Calculated properties

Calculations on the (001) surface of C in Ia-3 (8.9 Å film, hydrogen-capped) with LDA (remark: doubtful) yield a calculated minimum direct band gap of 3.499 eV. Measurements on bulk C (diamond, Fd-3m) find a smallest direct gap of 7.3 eV (298 K).
With RPBE, we obtain for a CdZn₄S₅(112̄0) slab in R3m (7.7 Å film) a calculated minimum direct band gap of 2.511 eV. Measurements on CdZn4S5 (alloy, F-43m) find a band gap of 3.25 eV (film, 190 nm, optical absorption).
Calculations on a SnSi₃(112̄0) slab in R3m (4.1 Å film, hydrogen-capped) with LDA yield a calculated minimum direct band gap of 1.936 eV.
Calculations on a SrPbF₄(112̄0) slab in R3̄m (4.1 Å film) with PBE yield a calculated minimum direct band gap of 5.277 eV.
With LDA+U, we obtain for the (100) surface of Bi2NbVO8 in I-4m2 (11.1 Å film) a calculated minimum direct band gap of 2.734 eV.
With r²SCAN, we obtain for a Mg₂SnZn₃S₃Se₃(101̄0) slab in P31m (6.0 Å film) a calculated minimum direct band gap of 1.813 eV.
With HSE06@PBE, we obtain for a MgCd₂PAs(112̄0) slab in P3m1 (4.2 Å film) a calculated minimum direct band gap of 1.515 eV.
Calculations on a sheet of Bi2Sb2Se3Te3 in Pm (2 layers) with HSE06+D3(BJ) yield a calculated minimum direct band gap of 0.659 eV.
Calculations on a BaS₂(0 0 1) slab in Cmcm (15.0 Å film) with PBE+D3(BJ) yield a calculated minimum direct band gap of 1.491 eV.
With PBE, we obtain for the (100) surface of BeAgGaS3 in P-1 (14.6 Å film) a calculated minimum direct band gap of 0.946 eV.
Calculations on the (11-20) surface of CuPt-ordered AlGaAs2 in R3m (6.1 Å film) with HSE06@PBE yield a calculated minimum direct band gap of 1.114 eV.
Calculations on zincblende CdTe with HSE06@PBE yield a calculated minimum direct band gap of 1.497 eV. Measurements on it find a band gap of 1.45 eV (298 K).